Crystal & Space group & Case & Functional & Remark & top zone-centre optical mode [1/cm] & experiment \\
\hline
NiSi$_2$ & Fm-3m, No. 225 & (111) plane strained biaxially by +2.4% & MACE-MPA-0 (machine-learned potential) & without LO-TO splitting & 280 & - \\
Ga$_3$NAs$_2$ & Pmm2, No. 25 & - & r²SCAN & without LO-TO splitting & 582 & - \\
FeTiTe & F-43m, No. 216 & - & PBEsol & without LO-TO splitting & 273 & - \\
ReLiO$_4$ & I-4, No. 82 & - & PBEsol & without LO-TO splitting & 1014 & - \\
ZnLa$_2$Ca & P4/mmm, No. 123 & (100) plane strained biaxially by +0.8% & r²SCAN & without LO-TO splitting & 133 & - \\
alpha-PbO2-type GeO$_2$ & Pbcn, No. 60 & (001) plane strained biaxially by -1.5% & PBEsol & without LO-TO splitting & 812 & unstrained GeO2 (rutile-type, P42/mnm): highest zone-centre phonon = 873 cm⁻¹ (300 K, micro-Raman spectroscopy) \\
ordered AlP$_{0.5}$As$_{0.5}$ & P3m1, No. 156 & - & HISS & without LO-TO splitting & 484 & - \\
1T-TiS$_2$ & - & [11-20]–[1-100] shear strain: +1.12% & HSE06+D3(BJ) & without LO-TO splitting & 415 & - \\
RuNa$_2$I$_6$ & R-3, No. 148 & - & r²SCAN+rVV10 & without LO-TO splitting & 197 & - \\
ordered Ga$_{0.5}$Al$_{0.5}$As$_{0.5}$Sb$_{0.5}$ & P3m1, No. 156 & - & PBEsol & without LO-TO splitting & 351 & - \\
C15 Cr$_2$Ta & - & (111)-plane biaxial strain: +2.25%, cell clamped out of plane & HSE06 & without LO-TO splitting & 381 & - \\
ScTaN2O & Pmc21 & on the lattice of YTaN2O & PBEsol & without LO-TO splitting & 923 & - \\
TaNi$_6$Sb & Cmmm, No. 65 & in the Ni$_6$BiSb lattice & PET-OMat-S (machine-learned potential) & without LO-TO splitting & 223 & - \\
InLaTe$_2$ & R3m, No. 160 & +1% [11-20] uniaxial strain & PBEsol & without LO-TO splitting & 130 & - \\
InAuPd$_4$ & C2/m, No. 12 & at 12 gigapascals & PET-MAD-S 1.6 (machine-learned potential) & without LO-TO splitting & 227 & - \\
Pb$_2$Y$_5$O$_{12}$ & C2/m, No. 12 & - & r²SCAN & without LO-TO splitting & 641 & - \\